DFT results

ordered CdSe0.5Te0.5 [R3m, no. 160], +1.5% isotropic strain within the (0001) plane
functional: Stillinger-Weber (force field)
remark: without LO-TO splitting
ω_max(Γ): 237 cm⁻¹

Th2Sn3Bi3 [R-3m]
functional: r2SCAN
average volume per atom: 28.6 A^3/atom

HgMgSeTe [R3m]
functional: RPBE
remark: doubtful: the gap is so narrow that the bands may be crossed or inverted
computed direct gap E_g,dir: 0.089 eV

AlSb
functional: PBEsol
static dielectric constant κ: 13.2
observed: static permittivity = 12.04